formula	symmetry	case	experiment	method	remark	result
AgBi2Pd9	P4/mmm	under an applied pressure of 4 GPa	-	r2SCAN	-	lattice constant a 4.023 Å; lattice constant c 12.01 Å; density 12.67 g/cm³; mean distance to the nearest neighbour 2.802 Å; shortest distance from Bi to its first shell of neighbours 2.797 Å; longest distance from Bi to its first shell of neighbours 2.929 Å
Al2AsP	R-3m	-	-	SCAN+rVV10	-	hole mass (harmonic mean over directions) 0.201 m_e
C48H20Cl4	P-1	under an applied pressure of 2 GPa	C48H20Cl4 (P-1) at ambient pressure: volume 10.75 Å³/atom (200 K, diffraction)	r²SCAN+D3(BJ)	-	volume 9.2 Å³/atom
BiP3Y4	Pm-3m	-	-	PBEsol	-	formation energy -1.37 eV/atom
AlAs2In2P	P3m1	under an applied pressure of 3 GPa	-	MS1	-	theoretical smallest direct gap 0.954 eV
F6HfMg	P-31c	-	-	MN12-SX	-	theoretical band gap 10.32 eV
BaCr2O4	Imma	-	-	r2SCAN	not the ground state; doubtful	hole mass (harmonic mean over directions) 3.935 m_e
Li2Nb2SeS5	Cm	-	-	SevenNet-0 (machine-learned potential)	without LO-TO splitting	highest zone-center phonon 389 cm-1
TaMoSi2C4	P3m1	-	-	MACE-MPA-0 (machine-learned potential)	-	shear modulus (Hill average) 69.78 GPa; Young's modulus (Hill average) 184.0 GPa; elastic constant C11 290.8 GPa; elastic constant C12 94.06 GPa; elastic constant C13 128.1 GPa; elastic constant C33 240.1 GPa
Al4GaN5	Imm2	-	-	PET-OMAD-S (machine-learned potential)	-	shear modulus (Hill average) 111.5 GPa; Young's modulus (Hill average) 280.2 GPa; Poisson's ratio (Hill average) 0.256; Vickers hardness (empirical estimate) 16.84 GPa; longitudinal speed of sound in a polycrystal 9.397 km/s; transverse speed of sound in a polycrystal 5.379 km/s
TaNiGe	Imm2	-	-	PBEsol	-	reflectance at 589 nm 49.90 %; refractive index at 589 nm 3.840; extinction coefficient at 589 nm 2.690; refractive index at 193 nm 2.107; extinction coefficient at 193 nm 2.227
InGaAs2	Cmmm	-	Ga0.5In0.5As (alloy, F-43m): band gap 0.81 eV	LDA	-	theoretical band gap 0.00 eV